TaRu (P4/mmm) (+1.5% uniaxial strain along [001]) was studied in GGA-PBEsol, where its mean atomic volume equals 15.6 Å³/atom. Measurements on unstrained TaRu (P4/mmm) find a volume of 15.96 Å³/atom (diffraction).
TaRu3 (Pm-3m) was studied in PBEsol+DMFT, where its largest long-lived d-shell local moment in the paramagnetic state equals 0.130 Bohr magnetons, its highest instantaneous on-site magnetic moment of the d electrons equals 1.549 Bohr magnetons and its effective mass enhancement equals 1.196.
ordered InP0.2As0.8 (#139) was studied in PET-OMat-S (machine-learned potential) (remark: without LO-TO splitting), where its highest optical phonon frequency at Γ equals 204 cm^-1.
Within GGA-PBEsol, ordered NaBr0.5I0.5 (#123) is found to have a bulk elastic modulus of 20 GPa.
Ni2Mo3O8 (#186) (+2% equibiaxial strain in (0001)) was studied in HSE (remark: doubtful: a label or description may not fit the structure that was computed), where its largest local magnetic moment (spin contribution) equals 1.725 Bohr magnetons. When unstrained Ni2Mo3O8 (hexagonal, polar honeycomb M2Mo3O8 type, P63mc) is measured, the ordered moment is 1.47 μB (single crystal, for Ni, 2 K, single-crystal neutron diffraction).
Within r²SCAN+D3(BJ), C14H8Se2 (P21/c) is found to have a crystal density of 2.013 g/cc, a ⟨d_NN⟩ of 1.226 angstrom, a cell parameter a of 11.84 angstrom, a unit-cell parameter b of 6.009 angstrom, a c-axis length of 8.149 angstrom and a conventional unit-cell parameter β of 108.0 degrees. When it is measured, a = 12.037, b = 6.025, c = 8.42 Å (on the paper's own axes).
CdHfN2 (#141) was studied in HSE, where its calculated minimum direct band gap equals 2.776 eV.
Within r²SCAN+D3(BJ), ZrS2 (#194) is found to have a calculated minimum direct band gap of 1.107 eV.
Within SCAN, TaC (#194) is found to have a N(E) within ~0.2 eV of E_F of 0.381 states/eV per atom and a mean carrier speed at the Fermi energy of 6.952 10⁵ m/s.
ZnAl2Se4 (#166) was studied in DD-r²SCANH, where its calculated energy band gap equals 2.34 eV. Experimentally, ZnAl2Se4 (I-4) has a band gap of 3.52 eV (at 13 K, by optical spectroscopy, on a single crystal).
Li2HfZr3N6 (#8) was studied in HSE, where its cell parameter a equals 16.44 angstrom, its unit-cell parameter b equals 3.232 angstrom, its c-axis length equals 5.601 angstrom, its crystal density equals 6.527 g/cc, its ⟨d_NN⟩ equals 2.179 angstrom and its conventional unit-cell parameter β equals 109.8 degrees.
Within r²SCAN, HgMg5Se4Te2 (P3m1) is found to have a hole eff. mass (directional harmonic avg.) of 0.451 mₑ.
La3Pd2 (#139) was studied in HSE (remark: doubtful: it relaxed to a cell whose proportions differ from the given one's by over 8%), where its mean atomic volume equals 28.3 Å³/atom.
ZnMn2TiO6 (R3) was studied in revPBE0, where its net magnetic moment μ equals 0.20 Bohr magnetons per atom.
Zr12AlGaO2 (#148) (+1.5% equibiaxial strain in (0001)) was studied in SevenNet-l3i5 (machine-learned potential), where its E_strained − E_unstrained equals 4.169 meV atom⁻¹ and its average in-plane stress (tensile positive) equals 2.132 GPa.
Within GGA-PBEsol, Hf2MnIn (P4/mmm) is found to have a mean atomic volume of 18.2 Å³/atom.